First-principles data

| formula | symmetry | method | result | measured |
|---|---|---|---|---|
| YPdAs | Pnma | DFT (r2SCAN) | C11 164 GPa; C12 77.4 GPa; C13 66.4 GPa; C22 192 GPa; C23 98.8 GPa; C33 201 GPa | - |
| Y2Ir3Al9 | Cmcm | DFT (r2SCAN) | average Y Bader charge 1.57 e; average Ir Bader charge -5.13 e; average Al Bader charge 1.36 e | - |
| Tl2Ce2MnSe6 | C2/m | r²SCAN+rVV10 | density-of-states mass of conduction electrons 20 mₑ; NC (300 K) 2.3e+21 cm⁻³; ΔE to next CB (same spin) 0.00 eV; spin splitting between the conduction band edges 0.12 eV; hole mass 3.0 mₑ; mdh* 4.5 mₑ | - |
| BaMg4Ag4 | I4/m | DFT (r2SCAN) | unscreened plasma frequency 4.86 eV; RMS Fermi velocity 7.12 ×10⁵ m/s; bulk resistivity × electron mean free path 16.3 ×10⁻¹⁶ Ω m²; lowest Drude plasma frequency 4.41 eV; largest intraband plasma frequency 5.67 eV; ρλ product along the best axis 13.0 ×10⁻¹⁶ Ω m² | - |
| Ga2Sn2S5 | Pna2_1 | DFT (r2SCAN) | V/N 24.2 Å³ per atom | volume 23.33 Å³/atom (diffraction) |
| KPbP | P6_3mc | r²SCAN+rVV10 | ΔE(VB1–VB2) 0.55 eV | - |
| Zn2Ge3O8 | P4_332 | DFT (r2SCAN) | electron effective mass 0.30 mₑ | - |
| Tl2PbPuF8 | Pmmm | hybrid DFT (HSE06) | calculated smallest direct band-gap energy Eg,dir 2.73 eV | - |